First-principles data

[PET-OMat-S (machine-learned potential)] C₆PbSi₅ (P3m1, #156) (remark: without LO-TO splitting): ω_max(Γ) = 918 cm-1
[non-SCC DFTB (tight binding)] Si5C3 (P-43m), +3% biaxial strain in the (001) plane (remark: without LO-TO splitting): ω_max(Γ) = 723 cm-1
[SevenNet-l3i5 (machine-learned potential)] CuAu-type As₂GaIn (remark: without LO-TO splitting): ω_max(Γ) = 218 cm-1
[DFT (PBEsol)] sodium silver lutetium oxide (NaAgLu₂O₄) (I-4m2, #119) (remark: without LO-TO splitting): ω_max(Γ) = 455 cm-1
[r²SCAN+rVV10] perovskite cesium calcium chloride, (110) in-plane biaxial strain of -3% (remark: without LO-TO splitting): ω_max(Γ) = 344 cm-1
[DFT (PBEsol)] barium lead zirconium oxide (BaPbZr₂O₆) (Pmm2, #25) (remark: without LO-TO splitting): ω_max(Γ) = 712 cm-1
[DFT (PBE)] B2 AuZn, pressure: 12 GPa (remark: without LO-TO splitting): ω_max(Γ) = 166 cm-1
[PET-OMat-S (machine-learned potential)] antiferrodistortive STO, ε_[001] = +1%, uniaxial (remark: without LO-TO splitting): ω_max(Γ) = 785 cm-1 [measured: unstrained SrTiO3 (cubic perovskite, Pm-3m): highest zone-centre phonon = 546.1 cm⁻¹ (single crystal, 300 K, FTIR reflectivity)]